crystal, symmetry, case, theory, remark, result, experiment
Mn-Ru-Ni-Al compound MnRuNiAl, "F-43m, no. 216", uniaxial [001] strain of +0.75%, r²SCAN, -, net magnetization 1.02 μ_B/atom, -
rubidium silver aluminum chloride (Rb2AgAlCl6), "Fm-3m, no. 225", -, DD-r2SCANH, -, calculated direct band gap 5.597 eV, -
Ag2ZnSiS4, "I-4, no. 82", -, HISS, -, calculated direct band gap 3.603 eV; directionally averaged hole effective mass (harmonic mean) 0.901 m0, "Ag2ZnSiS4 (monoclinic, Pc): band gap 3.28 eV (direct)"
rock-salt barium telluride, -, -, DFT-LDA, -, VRH Poisson's ratio 0.271; longitudinal acoustic velocity (polycrystalline average) 3.341 km/s; polycrystalline transverse sound velocity 1.874 km/s; ΘD (elastic) 180.6 K, -
Na3LiH4S4, "P1, no. 1", at the lattice parameters of Na3LiH4Se4, HSE, -, calculated direct band gap 4.237 eV, -
SeAs2O6F2, "P-3, no. 147", -, LAK, doubtful: it includes the strain energy of another functional's geometry, E_form -1.22 eV per atom, -
ScHf3N2S2, P3m1, -, rev-vdW-DF2, -, E_form -1.91 eV per atom, -
cesium rubidium palladium selenide (Cs3RbPd2Se4), "C2, no. 5", -, GGA-PBEsol, -, bulk modulus B 29 GPa, -
nickel platinum silver oxide (NiPtAg2O4), "P2/m, no. 10", "uniaxial ε_[010] = +3%, ε⊥ = 0", PET-OMat-S (machine-learned potential), without LO-TO splitting, highest phonon wavenumber at q = 0 (without LO–TO splitting) 594 cm^-1, -
Al-La-Cu compound Al2LaCu, "F-43m, no. 216", -, GGA-PBEsol, -, frequency of the lowest Γ-point optical mode (negative values denote imaginary frequencies) 95.98 cm^-1, -
tin silicide (SnSi5), "I-4m2, no. 119", pressure: 3 GPa, r²SCAN, -, calculated direct band gap 0.415 eV, -
L10 TaIr, -, -, rMS-RPBEl, -, average volume per atom 15.7 Å³/atom, TaIr (Pmma): volume 15.47 Å³/atom (diffraction)